Ta4VMn5 (space group P4/mmm) (+2% biaxial strain in the (001) plane, other dimensions held) was studied in DFT (r2SCAN), where its calculated E_gap equals 0.00 eV.
BaSnO3 (space group R-3) (at 15 GPa) was studied in rSCAN, where its calculated E_gap equals 3.88 eV. When BaSnO3 (cubic perovskite, Pm-3m) at ambient pressure is measured, the band gap is 2.95 eV (single crystal, optical transmission).
Within N12-SX, LuAgMo2O8 (space group P-3m1) (at 20 GPa) is found to have a calculated E_gap of 3.74 eV. In experiments on LuAgMo2O8 (scheelite-type, I41/a) at ambient pressure, the band gap is 3.08 eV.
Within mBEEF, HfZr3Pb2As2 (space group P-3m1) (P-3m1 order with 17% unlike pairs) is found to have a calculated E_gap of 0.00 eV.
Within HSEsol, Pd3Fe7 (space group C2/m) (spins alternating (010) planes) is found to have a calculated E_gap of 0.00 eV.
LiHg2TlTe4 (space group I-42m) was studied in PBEsol+D3(BJ), where its calculated E_gap equals 0.25 eV.
Within hybrid DFT (HSE06), CrB-type WB (-1.2% biaxial strain in the (001) plane) is found to have a calculated E_gap of 0.00 eV. Measurements on unstrained WB (Cmcm) find a band gap of 0 eV (a metal, no gap).
Ir3GaC (space group Pm-3m) was studied in HSEsol+SOC, where its calculated E_gap equals 0.00 eV.
Within HISS+SOC, Pb3Hg2S5 (space group I4/mmm) is found to have a calculated E_gap of 0.81 eV.
Within TPSS, Mg2Zn2SiGeO8 (space group Cm) (at 16 GPa) is found to have a calculated E_gap of 2.41 eV.
MgZnPt6 (space group Fm-3m) (-2.4% biaxial strain in the (111) plane) was studied in WC, where its calculated E_gap equals 0.00 eV.
SrGeSb2O8 (space group C2/m) was studied in DD-r2SCANH, where its calculated E_gap equals 4.58 eV.
Within GLLB-SC, rocksaline MgMoN2 (+1% uniaxial strain along [11-20]) is found to have a calculated E_gap of 1.04 eV.
Within hybrid DFT (HSE06), Ca3Ag2AsP3 (space group Cm) is found to have a calculated E_gap of 0.00 eV.
HfWN2 (space group P-6) was studied in DFT (PBEsol), where its calculated E_gap equals 0.00 eV.
Within SCAN, Zr3PdNi3As4 (space group Pm) is found to have a calculated E_gap of 0.00 eV.
Ag4Ge2S4TeSe (space group Cm) (+1% biaxial strain in the (001) plane) was studied in hybrid DFT (HSE06), where its calculated E_gap equals 1.43 eV.
Sr2Ag2SeTeF2 (space group Cm) was studied in hybrid DFT (HSE06), where its calculated E_gap equals 2.03 eV.
GeSi5 (space group C222) was studied in hybrid DFT (HSE06), where its calculated E_gap equals 1.04 eV.
Within hybrid DFT (HSE06), Pb2CdZnSe4 (space group Pm) (at 2 GPa) is found to have a calculated E_gap of 1.57 eV.
Nb4LiAlC2 (space group P-6m2) was studied in BLYP, where its calculated E_gap equals 0.00 eV.
Within DFT (r2SCAN), MgHg2Be2Te5 (space group Imm2) is found to have a calculated E_gap of 0.94 eV.
MgZrTe2 (space group P63/mmc) (at 2 GPa) was studied in TM, where its calculated E_gap equals 0.23 eV.
Within hybrid DFT (HSE06), AuInSnTe4 (space group I-4) (on the lattice of AgInSnTe4) is found to have a calculated E_gap of 0.93 eV.
Within mBJ, HfSi2O6 (space group C222) (at 10 GPa) is found to have a calculated E_gap of 7.97 eV.
Within DFT (r2SCAN), K2HfRuO6 (space group Fm-3m) is found to have a calculated E_gap of 0.00 eV.
C10H10Br6IN2P (space group C2/m) (at 2 GPa) was studied in DD-r2SCANH, where its calculated E_gap equals 2.42 eV.
HfSeS (space group P-3m1) was studied in HSE06+D3(BJ), where its calculated E_gap equals 1.02 eV.
K2Ti4O9 (space group C2/m) (+2.4% uniaxial strain along [010], other dimensions held) was studied in hybrid DFT (HSE06), where its calculated E_gap equals 4.84 eV. In experiments on unstrained K2Ti4O9 (C2/m), the band gap is 3.54 eV (optical absorption edge).
Al2F3 (space group C2/m) was studied in hybrid DFT (HSE06) (remark: doubtful), where its calculated E_gap equals 0.24 eV.
Within hybrid DFT (HSE06), ZnIrF6 (space group P-31c) (remark: doubtful) is found to have a calculated E_gap of 2.02 eV.
Within rMS-RPBEl, InZrN2 (space group P4/mmm) is found to have a calculated E_gap of 0.00 eV.